When AlB3N4 (Pmm2) is calculated with GFN1-xTB (tight binding) (remark: doubtful: it relaxed to a cell whose proportions differ from the given one's by over 8%), the volume is 11.5 Å³/atom. When Li2PdI6 (I4/mmm) is calculated with DFT (LDA), the volume is 31.7 Å³/atom. When CoAl3 (Pm-3m) (+1.2% uniaxial strain along [111]) is calculated with EAM (force field), the volume is 14.5 Å³/atom. When Na2BaNBr (P4/mmm) (ε_biax = +3% in the (110) plane) is calculated with MACE-MPA-0 (machine-learned potential), the volume is 27.6 Å³/atom. We ran PET-MAD-S 1.6 (machine-learned potential) on SnGe2N4 (Imma) (ε_biax = +1.5% in the (001) plane) and found that its volume is 11.2 Å³/atom. When WTa3O8 (Cmmm) (+3% biaxial strain in the (001) plane) is calculated with DFT-PBE, the volume is 12.3 Å³/atom. We ran DFT-PBE on ZrTi3NbN5 (I4mm) and found that its volume is 10.4 Å³/atom. When Co2HfSi2 (I4/mmm) (under uniaxial strain of +0.8% in the [001] direction) is calculated with DFT-PBEsol, the volume is 13.0 Å³/atom. When CuZr (Cm) is calculated with PET-MAD-S 1.6 (machine-learned potential), the volume is 17.4 Å³/atom. When La2Se3 (dilanthanum triselenide) (R-3m) is calculated with DFT (LDA), the volume is 31.3 Å³/atom. We ran PW91 on LuScTa2O8 (Cm) (under uniaxial strain of -2% in the [100] direction) and found that its volume is 14.4 Å³/atom. When Ti2SiGe (P-6m2) (-1.6% biaxial strain in the (0001) plane) is calculated with DFT-PBEsol, the volume is 16.7 Å³/atom. When Tl2CO (P3m1) is calculated with SevenNet-l3i5 (machine-learned potential), the volume is 18.9 Å³/atom. We ran WC on TiMo3N4 (P2/m) and found that its volume is 9.8 Å³/atom. When ordered Hf0.75Zr0.25O2 (Pmm2) (ε_biax = +1.6% in the (001) plane) is calculated with PET-OMat-S (machine-learned potential), the volume is 11.6 Å³/atom. We ran DFT-PBEsol on KBaZrNbO6 (F-43m) (+0.8% biaxial strain in the (001) plane) and found that its volume is 13.9 Å³/atom. When CuAu-ordered GaP0.5As0.5 is calculated with DFT-PBEsol, the volume is 21.3 Å³/atom. When Ti2TaNb2N5 (C2/m) (ε_biax = +2% in the (010) plane) is calculated with DFT-PBEsol, the volume is 10.3 Å³/atom. We ran SevenNet-0 (machine-learned potential) on Sb2POCl (P4/nmm) and found that its volume is 22.2 Å³/atom. When BaSrHfPbO6 (Pmm2) is calculated with vdW-DF2, the volume is 16.4 Å³/atom. We ran MACE-MPA-0 (machine-learned potential) on In3Li5O4 (C2/m) and found that its volume is 14.3 Å³/atom. We ran DFT-PBEsol on NiAl (P4/nmm) and found that its volume is 12.3 Å³/atom. As measured, NiAl (Pm-3m) has a volume of 11.96 Å³/atom (diffraction). When 2H-carborundum (ε_biax = +2.4% in the (10-10) plane) is calculated with MEAM (force field), the volume is 10.7 Å³/atom. When unstrained SiC (P63mc) is measured, the volume is 10.34 Å³/atom (diffraction). We ran PW91+U on LaYN2 (P-6m2) (under 5 GPa pressure) and found that its volume is 18.7 Å³/atom. We ran DFT-r2SCAN on ThSb2 (P4/nmm) and found that its volume is 29.8 Å³/atom. Experimentally, it has a volume of 28.97 Å³/atom (diffraction). We ran DFT (LDA) on Ni2ReSn (Fm-3m) (remark: doubtful) and found that its volume is 13.3 Å³/atom. We ran PET-OMat-S (machine-learned potential) on MnFeCoSn (F-43m) and found that its volume is 13.2 Å³/atom. We ran DFT-PBEsol on Cd3HgS4 (Cmmm) and found that its volume is 20.2 Å³/atom. When InTe (Fm-3m) is calculated with PET-MAD-S 1.6 (machine-learned potential), the volume is 30.3 Å³/atom. Experiment gives it a volume of 29.22 Å³/atom (diffraction). We ran PET-OMat-S (machine-learned potential) on MoPt2-type VPt2 (Immm) and found that its volume is 14.7 Å³/atom. Measurements on VPt2 (Immm) find a volume of 14.39 Å³/atom (diffraction). When Zn3S2Te (P3m1) (ε_biax = -1% in the (0001) plane) is calculated with DFT (LDA), the volume is 21.0 Å³/atom. When W2MoSi6 (C222) (ε_biax = +2.4% in the (100) plane) is calculated with PET-OMAD-S (machine-learned potential), the volume is 13.8 Å³/atom.